First-principles data

With TASK, we obtain for potassium trichlorocuprate(I) (I4/mmm, #139) a mean electron effective mass of 0.61 m_e.
With r2SCAN meta-GGA, we obtain for In2AlBAs4 (Amm2, #38) a calculated band gap of 0.00 eV.
With r2SCAN+D3(BJ), we obtain for HfOI2 (R3m) (at 0.5 GPa) a median energy of the optical transitions of 5.359 eV.
With DFT (PBEsol), we obtain for ordered Sn0.3Ge0.7 (I-4m2, #119) a formation energy of 0.06 eV/atom.
With r2SCAN+rVV10, we obtain for TiSn2PtS8 (Cm, #8) a volume of 21.2 Å³/atom.
Calculations on AgScInAl (Pmmm, #47) (with the lattice vectors of MgScInAl) with vdW-DF yield a density of states within about 0.2 eV of the Fermi level of 0.599 states/eV per atom and a mean Fermi velocity of 5.701 10⁵ m/s.
With mBEEF, we obtain for Pb4MgSe3Te2 (R-3m, #166) (remark: doubtful: it includes the strain energy of another functional's geometry) a formation energy of -0.59 eV/atom.
With MS1, we obtain for CoTa (Pm-3m, #221) (remark: not the ground state) a net magnetic moment of 0.92 μB/atom.
With DFT-LDA, we obtain for tetradecafluoropentacene (C2/m, #12) a calculated band gap of 2.05 eV. Experiment gives C22F14 (P21/c) an optical gap of 1.78 eV (film, spectroscopic ellipsometry).
Calculations on ordered Ga0.5Al0.5Bi (P63mc, #186) with HSE06+D3(BJ) yield a calculated band gap of 0.00 eV.
With WC, we obtain for Fe4PtPd (F-43m, #216) (++−− spin pattern) a net magnetic moment of 0.00 μB/atom.
With rVV10, we obtain for PtTa2Te5Se (Cm) a density of states within about 0.2 eV of the Fermi level of 0.235 states/eV per atom.